First-principles data

Experiment gives CuAlCl4 (P-42c) an optical gap of 4.3 eV (powder, diffuse reflectance edge). When CuAlCl4 (P-42c, tetragonal) is calculated with r2SCAN+D4, the theoretical lowest direct bandgap is 3.27 eV. When CsK2Ag3Sb2 (R-3m) is calculated with HSE, the theoretical lowest direct bandgap is 1.80 eV and the theoretical density is 4.78 g/cm³. We ran HSEsol on Na2BaAs2 (I4/mmm, tetragonal) and found that its theoretical lowest direct bandgap is 0.43 eV, its theoretical density is 4.20 g/cm³ and its signed distance to the hull of all other phases (positive above) is 17 meV atom⁻¹. We ran HSE on C3H3PN2 (Cm, monoclinic) and found that its theoretical lowest direct bandgap is 5.38 eV. We ran HSE on Mg3SnP2Te2 (P-4m2, tetragonal) and found that its theoretical lowest direct bandgap is 1.54 eV. We ran HSE on TlCuSe (P4/nmm) and found that its theoretical lowest direct bandgap is 1.49 eV. We ran r²SCAN on lanarkite (Pb2O(SO4)) and found that its theoretical lowest direct bandgap is 3.71 eV. We ran HSE on Na3Mg2PCl4 (R-3m, rhombohedral) and found that its theoretical lowest direct bandgap is 3.60 eV. We ran r2SCANh on PtSiS (P2_1/c, monoclinic) and found that its theoretical lowest direct bandgap is 1.83 eV and its theoretical density is 8.59 g/cm³. When KAg3ZnS3 (P-6c2) is calculated with HSE, the theoretical lowest direct bandgap is 1.72 eV. When GePH6Cl (R3m, rhombohedral) is calculated with r2SCAN+D4, the theoretical lowest direct bandgap is 5.18 eV. We ran HSE on BaSnCl6 (P6_3/m, hexagonal) and found that its theoretical lowest direct bandgap is 4.02 eV.